Simulation summary

With PET-MAD-S 1.6 (machine-learned potential), we obtain for Ta2NbIr3Ga3 (Amm2) a bulk modulus of 200 GPa.
With MACE-MPA-0 (machine-learned potential), we obtain for Sc2VNiO6 (P21/c) a bulk modulus of 185 GPa.
Calculations on In3LiAs2S2 (P-4m2) with PET-MAD-S 1.6 (machine-learned potential) yield a bulk modulus of 47 GPa.
Calculations on GaCu8 (I4/mmm) with PET-OMat-S (machine-learned potential) yield a bulk modulus of 134 GPa.
Calculations on HgPb2SSe2 (Cmc2_1) with SevenNet-l3i5 (machine-learned potential) yield a bulk modulus of 20 GPa.
With r²SCAN+rVV10, we obtain for TiHf2S6 (P-31m) a bulk modulus of 41 GPa.
Calculations on CoAg4Ni3 (Pm) with EAM (force field) yield a bulk modulus of 123 GPa.
Calculations on CdEu (Pnma) with PET-OMat-S (machine-learned potential) yield a bulk modulus of 26 GPa.
Calculations on perovskite-type Rh3LaB with CHGNet 0.3.0 (machine-learned potential) yield a bulk modulus of 154 GPa.
Calculations on IrCd2O4 (P2/m) (with the lattice vectors of Mn2IrO4) with PBEsol yield a bulk modulus of 232 GPa.
Calculations on FeLuSi (Cmcm) with PBEsol yield a bulk modulus of 132 GPa.
With MACE-MPA-0 (machine-learned potential), we obtain for GaMgB4 (Immm) a bulk modulus of 172 GPa.
With MACE-MPA-0 (machine-learned potential), we obtain for Mn2WGe (P4/mmm) a bulk modulus of 152 GPa.
Calculations on GaIn4B2As7 (Imm2) with MACE-MPA-0 (machine-learned potential) yield a bulk modulus of 59 GPa.
With MACE-MPA-0 (machine-learned potential), we obtain for BeCdSnPbP4 (I-4) a bulk modulus of 66 GPa.
Calculations on VTiSnN4 (Cmc2_1) with PET-OMat-S (machine-learned potential) yield a bulk modulus of 179 GPa.
Calculations on WNb2TaC4 (R-3m) (ordered R-3m structure with 20% unlike-atom pairs) with MACE-MPA-0 (machine-learned potential) yield a bulk modulus of 344 GPa.
Calculations on URbF6 (R-3) with SevenNet-0 (machine-learned potential) yield a bulk modulus of 12 GPa.
Calculations on AlGa4InN6 (P3) with PET-OMAD-S (machine-learned potential) yield a bulk modulus of 173 GPa.
Calculations on Mg2Pb2P3As (C2) with PBEsol yield a bulk modulus of 51 GPa.
Calculations on MoTa3Si2 (Fmm2) with PET-MAD-S 1.6 (machine-learned potential) yield a bulk modulus of 187 GPa.
Experiment gives Y2O3 (C-type cubic bixbyite, Ia-3) a bulk modulus of 147 GPa (powder, high-pressure XRD). With PET-OMat-S (machine-learned potential), we obtain for hexagonal yttrium sesquioxide (P-3m1) a bulk modulus of 141 GPa.
With rVV10, we obtain for Sn2TaS6 (C2/m) a bulk modulus of 37 GPa.
Calculations on AlMg2 (P2_1/m) with SevenNet-l3i5 (machine-learned potential) yield a bulk modulus of 40 GPa.